## In (space group P63/mmc), started as P63/mmc
PW91 results
remark: doubtful
density of states within about 0.2 eV of the Fermi energy: 0.456 states/eV per atom
avg. Fermi velocity vF: 10.30 10⁵ m/s

## ordered Sr0.5Ca0.5NbO3 (space group No. 123)
GGA-PBE results
E_form: -2.81 eV atom⁻¹

## La3SnVO8 (space group Cmcm)
PBE+U results
cell length a: 5.892 angstrom
unit-cell edge length b: 17.95 angstrom
unit-cell parameter c: 7.931 angstrom

## B2NP (space group P3m1)
PBE+D3(BJ) results
mean atomic volume: 10.5 Å³ per atom

## lanthanum barium niobium oxide LaBa2NbO6 (space group No. 123)
LAK results
remark: doubtful: it includes the strain energy of another functional's geometry
E_form: -3.08 eV atom⁻¹

## HfWCN (space group No. 156), +1% [0001] uniaxial strain
PET-OMAD-S (machine-learned potential) results
mean atomic volume: 11.1 Å³ per atom

## cubic lead titanate (space group No. 221)
PBE0 results
calculated Eg^dir: 3.424 eV

## lanthanum yttrium oxide La3YO6 (space group No. 8)
WC results
calculated energy gap: 3.82 eV

## α-tin selenide (space group No. 62), +2.4% shear deformation between [001] and [100]
r2SCAN+rVV10 results
E(ε) − E(0): 0.944 meV/atom
shearing stress: 0.463 GPa

## Hf-Al compound Hf4Al3 (space group No. 191)
PET-OMat-S (machine-learned potential) results
E_form: -0.36 eV atom⁻¹

## ordered ScIn0.5Ga0.5O3 (space group No. 164), -2% equibiaxial strain in (0001)
GGA-PBEsol results
lowest zone-center optical phonon frequency (negative if imaginary): 70.24 1/cm
direction-averaged optical dielectric constant: 4.679

## CdHg2S3 (space group Imm2)
mBJ results
CBM effective mass: 0.15 mₑ

## Ti2MoN3 (space group P-3m1), at 10 GPa
GGA-PBEsol results
mean atomic volume: 9.2 Å³ per atom

## ordered Cd0.75Hg0.25S0.25Te0.75 (space group No. 46)
revPBE+D3 results
E_form: -0.34 eV atom⁻¹

## Ni-In compound Ni2In3 (space group No. 164)
GGA-PBE results
mean atomic volume: 18.4 Å³ per atom
experimental value: volume 17.65 Å³/atom (diffraction)

## chromium silicon telluride, two-dimensional crystal
HSE06 results
net magnetic moment μ: 0.60 μ_B/atom